Calculated properties

[GFN1-xTB (tight binding)] Ge5Si7 in Cm: GH = 40.65 GPa, Young's modulus E in the Hill approximation = 104.1 GPa, VRH Poisson's ratio = 0.281, hardness (Vickers, empirical estimate) = 6.139 GPa
[PBEsol] InGa3P2Sb2 in Fmm2 (remark: doubtful): GH = 33.60 GPa, Young's modulus E in the Hill approximation = 85.12 GPa, VRH Poisson's ratio = 0.267, hardness (Vickers, empirical estimate) = 5.074 GPa, polycrystalline P-wave velocity = 4.532 km/s, aggregate shear-wave velocity VS = 2.556 km/s
[SevenNet-0 (machine-learned potential)] cubic diamond (carbon): GH = 274.3 GPa, Young's modulus E in the Hill approximation = 667.2 GPa, elastic tensor component C11 = 642.4 GPa, elastic tensor component C12 = 266.5 GPa, elastic tensor component C44 = 353.4 GPa, VRH Poisson's ratio = 0.216; vs experiment: shear modulus = 535.7 GPa (diamond), Young's modulus = 1141 GPa (diamond), C11 = 1076.4 GPa (cubic, 298 K), C12 = 125.2 GPa (cubic, 298 K), C44 = 578 GPa (single crystal, 300 K), Poisson's ratio = 0.07 (diamond, CVD)
[SevenNet-l3i5 (machine-learned potential)] Li4BaSe2I2 in P4/mmm: GH = 9.93 GPa, Young's modulus E in the Hill approximation = 25.58 GPa, elastic tensor component C11 = 40.17 GPa, elastic tensor component C12 = 16.53 GPa, elastic tensor component C13 = 10.63 GPa, elastic tensor component C33 = 28.79 GPa